[PET-MAD-S 1.6 (machine-learned potential)] LiAg (space group Pm-3m), in the unit cell of MgAg (remark: without LO-TO splitting): highest optical phonon frequency at Γ = 257 cm⁻¹
[PET-MAD-S 1.6 (machine-learned potential)] WMo2Si6 (space group C222), uniaxial strain ∥ [100]: -1% (remark: without LO-TO splitting): highest optical phonon frequency at Γ = 417 cm⁻¹
[PET-OMat-S (machine-learned potential)] rock salt TiC (space group Fm-3m) (remark: without LO-TO splitting): highest optical phonon frequency at Γ = 468 cm⁻¹
[DFT-PBEsol] HfZrO4 (space group Cmmm), (001) biaxial strain, ε = +3% (remark: without LO-TO splitting): highest optical phonon frequency at Γ = 731 cm⁻¹
[DFT-PBE] antifluorite Ca2Ge, biaxially strained by +4.5% in the (001) plane, cell otherwise fixed (remark: without LO-TO splitting): highest optical phonon frequency at Γ = 184 cm⁻¹
[SevenNet-0 (machine-learned potential)] YLuSc2O6 (space group P-6m2) (remark: without LO-TO splitting): highest optical phonon frequency at Γ = 699 cm⁻¹
[SevenNet-l3i5 (machine-learned potential)] Zn5SSe2Te2 (space group R3m) (remark: without LO-TO splitting): highest optical phonon frequency at Γ = 288 cm⁻¹
[DFT-r2SCAN] BN (space group F-43m) (remark: without LO-TO splitting): highest optical phonon frequency at Γ = 1043 cm⁻¹; vs experimental value: highest zone-centre phonon 1056 cm⁻¹ (zinc blende (cubic), Raman scattering)